Calculated properties

At the WC level, the (11-20) facet of VFe4AlSi2 (vanadium iron aluminum silicide) (R-3m) (3.9 Å thick film) (remark: doubtful) shows a net moment of 0.6 μB per atom. At the HSE06 level, the (110) facet of Pd2NiAu intermetallic (P4/mmm) (5.9 Å thick film) (remark: doubtful: the cells may be in different spin or electronic states, so their differences needn't come from the stated change) shows a net moment of 0.4 μB per atom. According to rMS-RPBEl, the (110) facet of MoMnFeAl intermetallic (F-43m) (6.1 Å thick film) has a net moment of 0.7 μB per atom. According to r²SCAN, a (110) film of IrCoAl2 (about 10 Å thick) has a net moment of 0.1 μB per atom. According to r²SCAN, the (100) facet of CoNi4Cu5 intermetallic (C2/m) (18.6 Å thick film) has a net moment of 0.4 μB per atom. At the HSE06 level, WMo2Cr intermetallic (F-43m) (remark: doubtful) shows a net moment of 0.0 μB per atom. According to LDA, the (001) facet of FeNiSe4 (iron nickel selenide) (P2_1/c) (11.5 Å thick film) has a net moment of 0.0 μB per atom. According to GGA-PBEsol, a thin (11-20)-oriented layer of LaScSe2 (lanthanum scandium selenide) (roughly 12 angstroms thick, using the ordered phase's crystallographic axes, outermost lanthanum atoms replaced by samarium) has a net moment of 0.5 μB per atom. According to HSE06, VF3 (vanadium(III) fluoride) (Pnma) has a net moment of 0.5 μB per atom. According to r²SCAN, the (110) facet of rock-salt neptunium monotelluride (8.6 Å thick film) has a net moment of 2.3 μB per atom. According to r²SCAN+rVV10, the (010) facet of CoPt2Ni3 intermetallic (Cm) (3.9 Å thick film) has a net moment of 1.0 μB per atom. At the optPBE-vdW level, the (101) facet of MnCo4 intermetallic (I4/m) (8.7 Å thick film) shows a net moment of 2.0 μB per atom. According to r²SCAN, the (100) facet of Pb2FeTaO6 (lead iron tantalate) (I4/m) (8.4 Å thick film) (remark: not the ground state) has a net moment of 0.5 μB per atom. At the HSEsol level, the (110) facet of FeCo2 intermetallic (C2/m) (13.6 Å thick film) shows a net moment of 2.3 μB per atom. According to r²SCAN+rVV10, an ultrathin sheet of AgCoCl3 (silver cobalt chloride) (Cmc2_1) (2L) (remark: not the ground state) has a net moment of 0.6 μB per atom. At the GGA-PBEsol level, Eu2PtCuAl4 intermetallic (Pm) shows a net moment of 1.8 μB per atom. According to r²SCAN, the (010) facet of CoNiAs (cobalt nickel arsenide) (Pnma) (3.5 Å thick film) has a net moment of 0.6 μB per atom. At the LDA level, the (11-20) facet of La2ZnVO6 (lanthanum zinc vanadium oxide) (R-3) (5.6 Å thick film) shows a net moment of 0.1 μB per atom. At the GGA-PBEsol level, ordered MnRuRhSi0.5Ge0.5 (P-4m2) shows a net moment of 1.0 μB per atom. According to WC, a thin (001)-oriented layer of Ti2Co intermetallic (approximately 10 Å thick, {100} in cubic notation, with vanadium replacing the outermost titanium) has a net moment of 0.0 μB per atom. According to HSE06, CrAsTe (P2_13) has a net moment of 1.0 μB per atom. According to LDA, MnFeB2 (Amm2) has a net moment of 0.9 μB per atom. Experiment gives MnFeB2 (alloy, Pnma) a saturation moment per atom of 0.6816 μB (magnetometry). According to r²SCAN, KUO3 (potassium uranium oxide) (Pm-3m) has a net moment of 0.2 μB per atom. According to r²SCAN+rVV10, MnFe3PtPd intermetallic (Pmm2) has a net moment of 2.3 μB per atom.